| formula | symmetry | system | method | remark | result | experiment |
|---|---|---|---|---|---|---|
| V2S5 | P21/m | +1% uniaxial strain along [010], other dimensions held | rev-vdW-DF2 | - | density of states within about 0.4 eV of the Fermi level 0.267 states/eV per atom; energy relative to the unstrained cell 0.742 meV/atom; uniaxial stress, positive in tension 1.358 GPa | - |
| MnB$_2$ | P6/mmm, hexagonal | - | r²SCAN | - | density of states within about 0.4 eV of the Fermi level 0.144 states/eV per atom; largest spin moment on one atom 2.993 μB; orbital moment of the most magnetic element 0.005 μB | ordered moment = 2.6 μB (powder, for Mn, neutron diffraction) |
| PuSi | Pnma, orthorhombic | - | HSE06 | - | density of states within about 0.4 eV of the Fermi level 0.323 states/eV per atom; spin polarisation near the Fermi level 13.33 %; largest spin moment on one atom 5.062 μB | - |
| Mg$_3$PdAu$_5$Zn$_3$ | Imm2, orthorhombic | +0.5% uniaxial strain parallel to [100] | HSEsol | - | density of states within about 0.4 eV of the Fermi level 0.223 states/eV per atom | - |
| ScVNO | P4/mmm, tetragonal | - | PBEsol | - | density of states within about 0.4 eV of the Fermi level 0.378 states/eV per atom; largest spin moment on one atom 1.934 μB | - |
| Hf$_3$TaAl$_2$C$_2$ | P$\bar{3}$m1, trigonal | - | PBEsol | - | density of states within about 0.4 eV of the Fermi level 0.331 states/eV per atom | - |
| Li$_2$MgNi$_3$H$_9$ | P$\bar{3}$m1, trigonal | (0001) plane strained biaxially by +3% | TM | - | density of states within about 0.4 eV of the Fermi level 0.147 states/eV per atom | - |
| Ta$_6$CrMo$_5$ | Immm, orthorhombic | (010) plane strained biaxially by +1.5% | PBEsol | - | density of states within about 0.4 eV of the Fermi level 0.811 states/eV per atom; energy relative to the unstrained cell 9.292 meV/atom; mean in-plane stress, positive in tension 6.136 GPa | - |
| Pt$_4$CoNi | P4/nmm, tetragonal | - | HSE06 | - | density of states within about 0.4 eV of the Fermi level 0.372 states/eV per atom; spin polarisation near the Fermi level -16.40 %; largest spin moment on one atom 2.439 μB | - |
| TiCo6Ge6 | P6/mmm | -1.5% uniaxial strain along [0001] | OFR2 | - | density of states within about 0.4 eV of the Fermi level 0.683 states/eV per atom | - |
| Hf$_3$Ta$_2$VN$_6$ | P3m1, trigonal | - | PBEsol | doubtful | density of states within about 0.4 eV of the Fermi level 0.350 states/eV per atom | - |
| V2GaS4 | Fd-3m | - | PBEsol | not the ground state; doubtful: the average over energy may be far from the value at the Fermi level itself, and can even change the other way | density of states within about 0.4 eV of the Fermi level 0.705 states/eV per atom | - |
| Pb2GeTe4 | P21/m | - | r²SCAN+SOC | - | density of states within about 0.4 eV of the Fermi level 0.246 states/eV per atom | - |
| Mn$_2$Ga$_2$S$_5$ | P$\bar{3}$m1, trigonal | antiferromagnetic order between adjacent (11$\bar{2}$0) planes | rev-vdW-DF2 | - | density of states within about 0.4 eV of the Fermi level 0.235 states/eV per atom; largest spin moment on one atom 4.121 μB; energy relative to the ferromagnetic start -15.40 meV per Mn atom | - |
| P | Pa-3 | at 6 GPa | HSE06+D3(BJ) | doubtful | density of states within about 0.4 eV of the Fermi level 0.228 states/eV per atom | - |
| Pt$_4$Cu$_2$Se$_3$S$_3$ | P3m1, trigonal | keeping the Pt$_4$Ag$_2$Se$_3$S$_3$ lattice | PBEsol | - | density of states within about 0.4 eV of the Fermi level 0.370 states/eV per atom | - |